Computed values

Formula & Symmetry & System & expt. & Theory & Calculated bandgap energy [eV] \\
\hline
AlInGa4As6 & C222 & - & - & B3LYP & 1.24 \\
Pb3C2Ge (11-20) surface & P3m1 & thickness t = 5.9 Å & - & WC & 0.41 \\
WMoTe4 & Cm & - & - & PBE+D3(BJ) & 0.69 \\
K3NaTe2O8 & P-3m1 & - & - & HSE03 & 3.99 \\
LaYTa2O8 & P2 & - & - & PBE & 3.95 \\
GeS & R3m & (11-20) surface, 7.5 Å film & bulk GeS (Pnma): band gap 1.7 eV (approximate value) & HSE06@PBE & 1.40 \\
MgCdTe2 (11-20) surface & R3m & thickness t = 9.3 Å & - & PBE & 1.87 \\
orthorhombic CsPbBr3 & Pnma & - & - & HSE06@PBE & 3.62 \\
SnGeO4 (010) surface & P21/c & thickness t = 4.7 Å & - & HSE06@PBE & 3.49 \\
romarchite (SnO) & - & 2D sheet, layer count 2 & SnO (P4/nmm): optical gap 4.2 eV (nanostructure, 1 layer, electron energy-loss onset) & vdW-DF-C09 & 0.97 \\
As2Se3 & P21/c & - & band gap 1.99 eV (single crystal, 10 K, electroabsorption) & HSE06@PBE & 1.57 \\
SnSiGeC3 & Cm & - & - & r2SCAN0 & 2.68 \\
Sr3As4 & Fdd2 & - & - & PBEsol & 0.52 \\
WMoO6 & Pm & 2D sheet, layer count 2 & - & rev-vdW-DF2 & 0.65 \\
AlIn5N6 & P31m & - & - & LDA & 0.17 \\
Ga4AlP5 & R3m & - & - & HSE06 & 2.25 \\
Si & Ia-3 & - & band gap 0.03 eV (far-infrared transmission) & r²SCAN & 0.00 \\
SnGe3Se2Te2 (010) surface & Cm & thickness t = 10.3 Å & - & HSE06@PBE & 0.87 \\
Bi2O2Se & I4/mmm & - & - & PBE+D3(BJ) & 0.50 \\
AuIn (110) surface & P4/mmm & thickness t = 7.8 Å & bulk AuIn (phase not stated): band gap 0 eV (a metal, no gap) & revPBE+D3(BJ) & 0.00 \\
NbAs & I41md & (110) surface, 8.5 Å film & bulk NbAs (I41md): band gap 0 eV (a metal, no gap) & PBE & 0.00 \\
GaAlO3 & R3m & 2D sheet, layer count 2 & GaAlO3 (alloy, R-3c): band gap 6.45 eV (film, XPS energy-loss onset) & PBE+D3(BJ) & 0.00 \\
MnFe3Co4B4 & Amm2 & - & - & PBE & 0.00 \\
cubic SbNa3 & Fm-3m & - & SbNa3 (hexagonal, P63/mmc): band gap 1.1 eV (n-type photocathode) & HSE06@PBE & 1.11 \\